First-principles data

Zr$_{3}$Hf$_{2}$TiPd$_{6}$ (space group Cmmm) by r²SCAN → theoretical band gap 0.00 eV
MgZnO2 (space group I41/amd), (001) surface, 8.5 Å film by HSEsol → theoretical band gap 2.90 eV [measured: Mg0.5Zn0.5O (alloy): band gap 4.5 eV (film, metastable solid solution)]
In$_{2}$SnS (space group I-42d) by r²SCAN → theoretical band gap 0.00 eV
hexagonal cesium vanadium trichloride by GGA-PBEsol (remark: not the ground state) → theoretical band gap 0.00 eV
double perovskite La$_{2}$NiPtO$_{6}$, (010) facet, 8.5 Å thick by HSE06 → theoretical band gap 0.00 eV
ZrAu$_{2}$, thin film exposing the (100) face, about 7 Å thick, with copper in place of the outermost gold by HSE12s → theoretical band gap 0.00 eV
Hf$_{5}$S$_{6}$Se$_{4}$ (space group C2/m), 2D form, 1-layer-thick film by optB88-vdW → theoretical band gap 1.06 eV [measured: bulk HfS1.2Se0.8 (alloy, CdI2-type layered hexagonal, P-3m1): band gap 1.66 eV (300 K, optical absorption)]
ZrCu$_{2}$Zn (space group Fm-3m), (110) facet, 10.8 Å thick by MS1 → theoretical band gap 0.00 eV
Sc$_{5}$Bi (space group Cmmm), (010) facet, 13.9 Å thick by HSE06 → theoretical band gap 0.00 eV
MgGa2Se3Te (space group C2) by HSE06 → theoretical band gap 2.32 eV
MnNi$_{2}$, thin film exposing the (001) face, roughly 11 Å in thickness, a {100} face of the cubic parent, outermost manganese substituted with cobalt by HSE06 → theoretical band gap 0.00 eV
GeSe$_{2}$ (germanium diselenide) (space group P4$_{1}$2$_{1}$2) by HSE06 → theoretical band gap 2.07 eV [measured: GeSe2 (amorphous): optical gap 2.18 eV (298 K, Tauc gap)]
Au$_{7}$Ag$_{2}$ (space group P-31m) by HSE06 → theoretical band gap 0.00 eV
ScFeSi (space group I4/mmm), (100) facet, 3.8 Å thick by HISS → theoretical band gap 0.00 eV
RuIr (space group P-3m1) by WC → theoretical band gap 0.00 eV
MgZn$_{3}$S$_{4}$ (space group Cm) by HISS → theoretical band gap 4.06 eV [measured: Zn0.75Mg0.25S (alloy, P63mc): band gap 3.95 eV (film, 300 K, optical transmission)]
RhAsP (space group P2$_{1}$/c), (110) facet, 8.0 Å thick by HSE06 → theoretical band gap 0.00 eV
BaCaAu$_{2}$ (space group P4/mmm) by HSE06 → theoretical band gap 0.00 eV
La$_{2}$Ni$_{2}$Zn (space group Immm), (100) facet, 4.3 Å thick by HSE12s+SOC → theoretical band gap 0.00 eV
SrYAgSSe$_{2}$ (space group Cmcm), (110) facet, 7.8 Å thick by HSE03 → theoretical band gap 2.58 eV
Mg$_{6}$Sn$_{2}$O (space group P-3m1) by HSE06 → theoretical band gap 0.00 eV
Pb$_{2}$Cd$_{6}$Se$_{4}$TeS$_{3}$ (space group Fmm2) by TASK → theoretical band gap 2.22 eV
IrPt$_{4}$NiSi$_{4}$ (space group Pm) by HISS+SOC → theoretical band gap 0.00 eV
KAuSe (space group Cmcm), (010) facet, 12.2 Å thick by HSEsol → theoretical band gap 2.76 eV
Be$_{2}$AsN$_{3}$ (space group Cmc2$_{1}$) by GGA-PBEsol → theoretical band gap 3.32 eV
Cs$_{2}$NaScH$_{6}$, thin film exposing the (110) face, thickness: approx. 9 Å by HSE06 → theoretical band gap 3.92 eV
Ba2HfSe4 (space group I4/mmm), (100) surface, 7.7 Å film by HSE06 → theoretical band gap 1.60 eV
Rb3AuSn4 (space group Pmmn), (100) surface, 17.7 Å film by N12 → theoretical band gap 0.31 eV
Mg$_{3}$Y$_{3}$CuZn$_{2}$ (space group P-62m) by HSE06 → theoretical band gap 0.00 eV
GeSi7 (space group C2/m) by AM05 → theoretical band gap 0.00 eV
ZnMoO4 (space group P21/c), (010) surface, 10.2 Å film by HSE06 → theoretical band gap 5.32 eV [measured: bulk ZnMoO4 (P2/c): band gap 3.17 eV (powder, diffuse reflectance)]
CdHg$_{4}$S$_{2}$Se$_{3}$ (space group I-4m2) by HSE06 → theoretical band gap 0.25 eV